Within DFT (r2SCAN), tetragonal InNb3 (P4/mmm, no. 123) is found to have a volume of 18.9 Å³/atom. In the lab, InNb3 (Pm-3n) shows a volume of 18.64 Å³/atom (diffraction).

tetragonal Ga2Ag (P4/mmm, no. 123) was studied in DFT (r2SCAN), where its mean Bader charge (Ag) equals -0.28 e and its mean Bader charge (Ga) equals 0.14 e.

Within DFT (r2SCAN), trigonal HfCdTeO6 (P-31c, no. 163) is found to have a hole mass (in the ab plane) of 2.5 m_e and a hole mass (along c) of 3.4 m_e.

triclinic C12H14N2O3S (P-1, no. 2) was studied in r²SCAN+rVV10, where its distance to the next valence band equals 0.29 eV.

Within DFT (r2SCAN), orthorhombic Zn4Au3Mg (Immm, no. 71) is found to have a colour CIELAB (L*) of 90, a colour CIELAB (a*) of 1, a colour CIELAB (b*) of 4 and a colour CIELAB (C*) of 4.

tetragonal LuCmV2O8 (I-4m2, no. 119) was studied in r²SCAN shifted to the HSE06 gap, where its onset of direct absorption at 1 per μm equals 4.27 eV, its calculated onset above band gap equals 0.30 eV, its onset of direct absorption at 10 per μm equals 4.74 eV, its direct absorption at 589 nm equals 0.00 per μm and its efficiency of an ideal solar cell 0.5 μm thick by direct absorption equals 0.0 %.

Within DFT (r2SCAN), rhombohedral Al2GaPd4Mg (R-3m, no. 166) is found to have a reflectance (450 nm) of 29 %, a reflectance (550 nm) of 53 %, a reflectance (633 nm) of 84 % and a reflectance (650 nm) of 87 %.

Within DFT (r2SCAN), orthorhombic Ti2HfC (Cmmm, no. 65) is found to have a quadrupole coupling size (Ti) of 41.4 MHz, a highest NQR line (Ti) of 8.79 MHz, a field gradient Vzz (C) of 0.79 ×10²¹ V/m² and a field gradient's asymmetry (C) of 0.12.